Computed values

* LaZnAsO (#129), P = 4 GPa: PBEsol volume 18 Å3/atom
* cesium hexafluoronickelate(IV) (#225): MACE-MPA-0 (machine-learned potential) volume 22 Å3/atom
* Si3C2Ge (#156): PBEsol volume 13 Å3/atom
* GeSiO4 (#173), P = 12 GPa: PET-OMAD-S+D3(BJ) (machine-learned potential) volume 14 Å3/atom
* Li2MgZrO4 (#119), under uniaxial strain of +1.6% in the [001] direction: PET-MAD-S 1.6 (machine-learned potential) volume 10 Å3/atom
* Ti3O (#149): MACE-MPA-0 (machine-learned potential) volume 14 Å3/atom [experiment: Ti3O (P-31c): volume = 13.72 Å³/atom (diffraction)]
* TlInS2-II (R-3m): LDA volume 23 Å3/atom [experiment: volume = 23.39 Å³/atom (diffraction)]
* Ba3Bi2O6 (I4/mmm): MACE-MPA-0 (machine-learned potential) volume 20 Å3/atom
* Pb5Ge3Si2 (#8): PBE volume 32 Å3/atom
* Ti2InC MAX phase: PBE volume 15 Å3/atom
* BaCaTi2O6 (#123), biaxial ε_∥ = -1.5%, (001) plane: PBEsol volume 12 Å3/atom
* ScNb2VB4 (#1): SevenNet-0 (machine-learned potential) volume 11 Å3/atom
* GeTiO4 (#186): rigid-ion Morse (force field) volume 22 Å3/atom
* NaTlIn2C2 (#187): PET-MAD-S 1.6 (machine-learned potential) volume 20 Å3/atom
* Sn2STe (#166): PBEsol volume 27 Å3/atom
* orthorhombic barium chloride (#62), biaxial ε_∥ = +1.5%, (100) plane: PBEsol volume 29 Å3/atom [experiment: unstrained BaCl2 (Pnma): volume = 29.24 Å³/atom (diffraction)]